CuBa4O5 (I4/m) was studied in PBEsol, where its cell volume per atom equals 18.4 A^3/atom.

Within r2SCAN+D3(BJ), SiH3F2NOS (P-1) (at 0.5 GPa) (remark: doubtful) is found to have a mh* (harmonic average over directions) of 3.261 m₀.

ordered Mg0.2Cd0.4Hg0.4Te (Imm2) (+4.5% biaxial strain in the (001) plane) was studied in HSE06, where its cell volume per atom equals 35.9 A^3/atom.

Within HSE06, ZnBa2S3 (Pnma) is found to have a cell volume per atom of 26.9 A^3/atom. In experiments on it, the volume is 26.74 Å³/atom (diffraction).

PtFeTi2 (P4/mmm) was studied in mBEEF, where its cell volume per atom equals 13.8 A^3/atom.

Within r²SCAN, Cd11Mn3 (C2/m) is found to have a net magnetic moment μ of 0.82 Bohr magnetons per atom.

CdAl2B6 (P6/mmm) was studied in LDA, where its lowest zone-center optical phonon frequency (negative if imaginary) equals 167.3 cm^-1.

Pd3Mn3Fe (P1) was studied in HSE06, where its calculated band gap equals 0.00 eV.